[DFT-PBE] ZnCd₂Se₂Te (space group No. 156): volumetric mass density = 5.365 g/cc, mean NN distance = 2.616 angstrom, lattice constant a = 4.381 angstrom, lattice constant c = 10.72 angstrom, average of the 4 shortest interatomic distances from the Zn site = 2.630 angstrom
[DFT-PBE] tantalum niobium molybdenum carbide TaNb₃Mo₂C₃ (space group No. 156): volume = 13.6 Å³/atom
[SevenNet-0 (machine-learned potential)] zirconium germanate (space group No. 65): volume = 11.5 Å³/atom [measured: ZrGeO4 (I41/a): volume 10.41 Å³/atom (diffraction)]
[DFT (LDA)] AlB₃N₄ (space group No. 44), at 1.5 GPa (remark: doubtful: the k-points may have missed a band edge, or a crossing of bands): me* = 1.35 m₀
[DFT-PBEsol] ZrCo3B2 (space group P6/mmm), +2% uniaxial strain along [11-20], other dimensions held (remark: without LO-TO splitting): highest phonon wavenumber at q = 0 (without LO–TO splitting) = 657 cm-1
[GFN1-xTB (tight binding)] B₆N₅P (space group No. 155): volume = 9.7 Å³/atom
[DFT-PBE] CoNi3B2 (space group C2): volume = 8.7 Å³/atom
[DFT-PBE] gold indium silicide Au₄InSi (space group No. 5): calculated band-gap energy = 0.00 eV
[LAK] Ag2Sb8O21 (space group C2/m) (remark: doubtful: it includes the strain energy of another functional's geometry): formation energy from the elements = -1.34 eV atom⁻¹
[PET-OMat-S (machine-learned potential)] TlInTi2S6 (space group Pmm2) (remark: doubtful: it relaxed to a cell whose proportions differ from the given one's by over 8%; without LO-TO splitting): highest phonon wavenumber at q = 0 (without LO–TO splitting) = 506 cm-1
[DFT (LDA)] Au4InBi (space group R3), -3% uniaxial strain along [0001] (remark: doubtful): total energy per atom referenced to zero strain = 4.894 meV atom⁻¹
[EAM (force field)] B2 MgPd (remark: without LO-TO splitting): highest phonon wavenumber at q = 0 (without LO–TO splitting) = 279 cm-1